Computed values

| Compound | Space group | experiment | Functional | Longitudinal sound velocity vl (polycrystalline) [km/s] | Speed of sound (shear waves, polycrystal) [km/s] | Debye temperature derived from elastic moduli [K] |
|---|---|---|---|---|---|---|
| CrIr3 | Pm-3m | - | MACE-MPA-0 (machine-learned potential) | 5.913 | 3.521 | 481.4 |
| Cu3MoPt6W2 | Cmmm | - | PBEsol | 4.824 | 2.587 | 355.8 |
| Al8N4As3P | Cm | - | SevenNet-l3i5 (machine-learned potential) | 6.221 | 3.184 | 427.9 |
| Co2MnTa | Fm-3m | - | MACE-MPA-0 (machine-learned potential) | 5.039 | 2.335 | 331.6 |
| cubic barium stannate | Pm-3m | longitudinal speed of sound 6.37 km/s (at 95% of full density, at room temperature, by ultrasonic pulse-echo, on a polycrystal), transverse speed of sound 3814 m/s (cubic, ceramic, about 95% dense, ultrasonic pulse-echo), Debye temperature 522 K (ceramic, from elastic constants, 95% dense, ultrasonic pulse-echo) | rigid-ion Morse (force field) | 6.207 | 3.581 | 490.7 |
| In2Rh | Fm-3m | - | PET-MAD-S 1.6 (machine-learned potential) | 3.915 | 1.644 | 200.3 |
| Ge4N8SiSn | R3m | - | PBEsol | 8.367 | 5.039 | 764.8 |
| Co2MoRh | P3m1 | - | PBEsol | 5.875 | 3.069 | 440.1 |
| BGaInP3 | Cm | - | PBEsol | 6.254 | 3.625 | 454.7 |
| WO3 | Pm-3m | WO3 (phase not stated): Debye temperature 380 K (1 to 55 K, calorimetric, heat capacity) | PET-OMAD-S (machine-learned potential) | 7.574 | 4.231 | 584.9 |
| GaMn2W | P4/mmm | - | PBEsol | 5.808 | 3.178 | 454.4 |
| Al5As4Ga3P4 | Cm | - | PET-OMAD-S (machine-learned potential) | 5.549 | 3.056 | 361.8 |
| Co3Cu | P4/mmm | - | PBEsol | 6.016 | 3.150 | 476.6 |
| Al2As2Ga2InP3 | Cm | - | PET-MAD-S 1.6 (machine-learned potential) | 5.513 | 3.144 | 369.2 |
| INaO6Sr2 | Fm-3m | - | PBEsol | 5.574 | 3.163 | 438.7 |
| C2SnTi6Tl | Fm-3m | - | HSE06 | 6.062 | 3.122 | 422.7 |
| InLaSeTe2Zn | Pm | - | PBEsol | 2.744 | 1.622 | 168.3 |
| Fe2MnPt8 | C2/m | - | PBEsol | 4.458 | 2.231 | 306.7 |
| CoCuTi2 | P4mm | - | PBEsol | 5.776 | 2.881 | 406.1 |
| CLa3Sb | Pm-3m | - | MACE-MPA-0 (machine-learned potential) | 3.630 | 1.904 | 211.4 |
| Ba3Bi2Cl3SbSr3 | Cm | - | HISS | 2.185 | 1.237 | 121.1 |
| Cr3Os2S8W3 | P1 | - | PBEsol | 5.554 | 2.998 | 408.6 |
| Pt4NiCu5 | C2/m | - | PBEsol | 4.538 | 2.113 | 302.5 |
| CGa3NP2Si | Pm | - | r2SCAN | 7.462 | 4.433 | 592.4 |